First-principles data

When a (010)-oriented surface of Y$_6$P$_5$As (C2/m, monoclinic) (6.0 Å thick film) is calculated with HSEsol, the calculated band gap E$_g$ is 0.00 eV.
We ran HSE12s on a (010)-oriented surface of Ca$_3$Pd$_2$Sn$_3$ (C2/m, monoclinic) (6.9 Å thick film) and found that its calculated band gap E$_g$ is 0.00 eV.
We ran HSE on the (101) surface of Ca3Ag2Zn (P4/mmm) (3.4 Å film) and found that its calculated band gap E$_g$ is 0.00 eV.
When a sheet of Ge$_3$S$_2$I$_2$ (C2/m, monoclinic) (1 monolayer) is calculated with DFT-LDA, the calculated band gap E$_g$ is 1.11 eV.
We ran N12-SX on Na$_2$AgCl$_3$ (I4/mmm, tetragonal) and found that its calculated band gap E$_g$ is 3.30 eV.
We ran HSE on the (110) surface of MgLa2Al (P4/mmm) (5.3 Å film) and found that its calculated band gap E$_g$ is 0.00 eV.
We ran HSE on a (100)-oriented surface of MgZn$_2$S$_2$Se (Imm2, orthorhombic) (5.8 Å thick film) and found that its calculated band gap E$_g$ is 3.32 eV.
We ran PBEsol+D3+SOC on ordered In$_{0.5}$Ga$_{0.5}$S$_{0.75}$Se$_{0.25}$ (Cm, monoclinic) and found that its calculated band gap E$_g$ is 0.89 eV.
We ran r²SCAN on a (010)-oriented surface of ordered Hg$_{0.5}$Zn$_{0.5}$Se$_{0.5}$Te$_{0.5}$ (Pmn2$_1$, orthorhombic) (8.7 Å thick film) and found that its calculated band gap E$_g$ is 1.30 eV.
When InTiF$_5$ (Imm2, orthorhombic) is calculated with HSE, the calculated band gap E$_g$ is 2.10 eV.
We ran HSE on a (10$\bar{1}$1)-oriented surface of BaMg$_2$Ag$_2$Ga$_2$ (R$\bar{3}$m, rhombohedral) (11.6 Å thick film) and found that its calculated band gap E$_g$ is 0.00 eV.
We ran r2SCAN+D3(BJ)-ATM on a (110)-oriented surface of RuPt (P4/nmm, tetragonal) (5.7 Å thick film) and found that its calculated band gap E$_g$ is 0.00 eV.
When Sc$_6$RuIr$_4$ (Immm, orthorhombic) is calculated with r2SCAN+SOC, the calculated band gap E$_g$ is 0.00 eV.
As measured, bulk EuIr2Si2 (I4/mmm) has a band gap of 0 eV (a metal, no gap). When a (100)-oriented surface of EuIr$_2$Si$_2$ (I4/mmm, tetragonal) (6.1 Å thick film) is calculated with HSE, the calculated band gap E$_g$ is 0.00 eV.
We ran r²SCAN on a (101)-oriented surface of Ti$_2$Te (I4/mmm, tetragonal) (13.0 Å thick film) and found that its calculated band gap E$_g$ is 0.00 eV.
We ran HSE06+D3 on a sheet of ordered Hf$_{0.25}$Zr$_{0.25}$Ti$_{0.5}$S$_2$ (C2/m, monoclinic) (1 monolayer) and found that its calculated band gap E$_g$ is 1.22 eV.